Compound & Symmetry & Case & Theory & Remark & Result & experimental value \\
\hline
tetragonal Mn3Si (trimanganese silicide) & No. 107 & - & r2SCAN & - & maximum on-site magnetic moment 3.16 μB; saturation magnetization 0.00 T; absolute DOS spin polarization at EF 0.00 % & Mn3Si (Heusler type, Fm-3m): ordered moment 0.2 μB (for Mn, Mn II site, approximate) \\
hexagonal AlO (aluminum monoxide) & No. 194 & - & r2SCAN+rVV10 & no self-trapped carrier was found & self-trapping energy of the hole polaron 0.00 eV & - \\
rhombohedral ordered Sr0.5Ca1.5PI & No. 166 & - & r2SCAN & - & compression modulus 34 GPa & - \\
tetragonal Nb4N5 & No. 87 & - & PBEsol & - & net magnetization 0.00 μB per atom & - \\
Na3HI2 & C2/c & - & HSE06 & - & computed Eg 5.08 eV & - \\
hexagonal YMnO3 (yttrium manganite) & No. 185 & - & r2SCAN+U & the magnetic order is undecided & net magnetization 0.27 μB per atom & YMnO3 (hexagonal, P63cm): saturation moment per atom 0.04 μB (in a saturating field, average per Mn over oxygen-deficient strained film on Al2O3 with coexisting ferromagnetic and antiferromagnetic regions, SQUID magnetometry) \\
monoclinic Li2Ag4Be3Ge3S12 & No. 7 & - & HSE06 & - & computed Eg 3.14 eV & - \\
tetragonal WO3 (tungsten trioxide) & No. 109 & - & r2SCAN+U & - & ρ 5.62 g cm⁻³ & WO3 (P21/c): density 7.16 g/cm³ (crystalline, approximate) \\
trigonal NiCuSb2(11-21) surface & No. 164 & treated as non-magnetic & r2SCAN & - & surface energy per unit area 0.86 J/m2 & - \\
monoclinic Cs6As2Se7(001) surface & No. 4 & - & HSE06, as a correction to r2SCAN+rVV10 & from the mean of two faces 0.6 eV apart; about 0.6 eV more on a face of like energy & HSE06-calculated ionization energy (IE) 3.70 eV; hybrid-functional (HSE06) electron affinity at the most stable facet 1.79 eV & - \\
tetragonal HgAl2SnSe2S4 & No. 81 & - & r2SCAN+rVV10 & - & volume 24.5 Å³ per atom & - \\
monoclinic PdSeS & No. 14 & - & r2SCAN+rVV10 & - & ΔHf -0.32 eV per atom & - \\
rhombohedral Y6WO12 & No. 148 & - & DD-r2SCANH with spin-orbit coupling & - & computed Eg 5.37 eV & - \\
orthorhombic ordered Cu2Te0.5S0.5 & No. 20 & element: Cu, temperature: 600, vacancies: 0 & PET-MAD corrected by r2SCAN+rVV10, by classical dynamics & - & log Cu tracer diffusivity (or upper bound) in the defect-free crystal at 600 K -5.05 log₁₀ of cm²/s; log10 partial ionic conductivity of copper at 600 K with no defects introduced (DFT-corrected force-field MD, value or upper bound) 0.31 S/cm; Arrhenius activation energy of copper diffusivity in the pristine bulk crystal from MD simulations using a DFT-corrected machine-learning potential 0.21 eV & - \\
rhombohedral Ba2In2Te3 & No. 166 & - & r2SCAN+rVV10 & - & volume 38.1 Å³ per atom & - \\
rhombohedral MnHfO3(0001) surface & No. 148 & slab: large & the study of adsorption in HSE06 (starting from r2SCAN's structures) & - & adsorption energy E_ads of CO calculated with the HSE06 hybrid functional -0.31 eV & - \\
triclinic Na2Mn3O7 & No. 2 & - & r2SCAN+U & the magnetic order is undecided & net magnetization 0.75 μB per atom & - \\
CaRuSi & P4/nmm & - & r2SCAN & - & mean surface energy of the equilibrium morphology 0.86 J/m2; area fraction of the dominant facet family in the Wulff shape 62 %; equilibrium morphology flatness 3.19; elongation of the Wulff shape 1; sphericity of the Wulff shape 0.72; formation energy at a particle size of 5 nm -0.542 eV per atom & - \\
tetragonal LaZnPO(102) surface & No. 129 & - & r2SCAN & - & surface energy per unit area 0.71 J/m2 & - \\
NaFe(CO3)(SeO3) & R3 & - & r2SCAN+U & - & ΔHf -1.49 eV per atom & - \\
monoclinic Ba15Sc16Ir4O45 & No. 12 & - & HSEsol & - & computed band gap including spin-orbit coupling 2.95 eV; ρ 6.47 g cm⁻³; formation energy ΔEcp relative to the most competing phases 28 meV per atom & - \\
Cu14MgHg6In13BS35 & P1 & - & r2SCANh & - & ΔHf -0.61 eV per atom & - \\
cubic NiGaSi & No. 216 & - & r2SCAN & - & ΔHf -0.35 eV per atom & - \\
triclinic Mn11ScGe11O33(BO3) & No. 1 & - & r2SCANh & - & ρ 4.85 g cm⁻³; formation energy ΔEcp relative to the most competing phases 22 meV per atom & - \\
monoclinic LiMg7V15AsO32 & No. 8 & - & HSE06 & - & ΔHf -2.71 eV per atom & - \\
rhombohedral Bi8Sc7Ir(BO3)16 & No. 148 & - & r2SCAN & - & ρ 5.70 g cm⁻³; formation energy ΔEcp relative to the most competing phases 9 meV per atom; cohesive energy of the solid 6.14 eV per atom & - \\
orthorhombic PtAg2 & No. 71 & - & r2SCAN & - & ρ 13.81 g cm⁻³; formation energy ΔEcp relative to the most competing phases 45 meV per atom; cohesive energy of the solid 3.82 eV per atom; electronic density of states at the Fermi level N(EF) 0.28 per eV per atom & - \\
monoclinic Pd16B3(20-1) surface & No. 15 & - & r2SCAN & - & surface energy per unit area 1.71 J/m2 & - \\
monoclinic Rb4Sr2ZrNbO7N & No. 7 & site: Sr1 & an estimate of Ce³⁺'s light (PBEsol ΔSCF and a learned potential's force constants) & - & estimated Stokes shift for trivalent cerium 0.31 eV; estimated PL linewidth of each Ce(III) doublet component at room temperature 231 meV & - \\
In2GaAlAs4 & Pc & - & r2SCAN & - & volume 25.4 Å³ per atom & - \\
AlAs & P63mc & Ge on As's site & the study of a defect (r2SCAN+rVV10, against HSE06's band edges, with one trapped carrier's self-interaction removed) & - & defect formation energy E_f (EF at midgap, most favorable chemical potentials) 0.45 eV & - \\
hexagonal Pr3Nd2Ge3(11-22) surface & No. 193 & - & r2SCAN & - & surface energy per unit area 0.95 J/m2 & - \\